Calculated properties

- Sn3Si5Ge8 (Cm), Cm order with 50% unlike pairs: GFN1-xTB (tight binding) lowest optical phonon at the zone centre (negative if imaginary) 32.77 cm⁻¹
- half-Heusler FeTaSb (F-43m), -1% biaxial strain in the (001) plane: DFT-PBEsol volume 16.8 Å³/atom
- GaN (P-6m2): GW (G0W0@PBE) calculated band gap 2.26 eV [experiment: GaN (hexagonal, P63mc): band gap 3.36 eV (300 K)]
- CrAgCs2Cl6 (P-3m1), -1% uniaxial strain along [11-20]: DFT-PBE lattice constant a 7.379 Å, lattice constant c 6.645 Å, density 3.406 g/cm³, mean distance to the nearest neighbour 2.676 Å, shortest distance from Cl to its first shell of neighbours 2.383 Å, longest distance from Cl to its first shell of neighbours 2.385 Å
- Tl2Cu2SSe3 (C2): DFT (LDA) formation energy -0.23 eV/atom
- TiHf3N4 (Pm-3m): DFT-PBE volume 11.3 Å³/atom
- NiCoAl2 (P4/mmm): DFT-PBEsol density 6.195 g/cm³, mean distance to the nearest neighbour 2.457 Å, lattice constant a 2.828 Å, lattice constant c 5.752 Å, mean distance from the Ni site to its 8 nearest neighbours 2.475 Å
- NiCo2Fe (P4mm), on the lattice of FeCo2Pd: revPBE magnetic moment 1.72 μB/atom
- HgZnAc2 (Fm-3m): DFT-PBEsol density of states within about 0.2 eV of the Fermi level 1.024 states/eV per atom, shear modulus (Hill average) 22.24 GPa, Young's modulus (Hill average) 58.05 GPa, elastic constant C11 70.54 GPa, elastic constant C12 39.12 GPa, elastic constant C44 28.08 GPa
- rocksalt LaS (Fm-3m): DFT-PBE bulk modulus 81 GPa [experiment: bulk modulus 89 GPa]
- ZrAl2BaO6 (P4/mmm): HSE03 calculated smallest direct gap 3.289 eV
- ζ′-SnAu5: DFT-PBE volume 19.1 Å³/atom [experiment: volume 17.88 Å³/atom (diffraction)]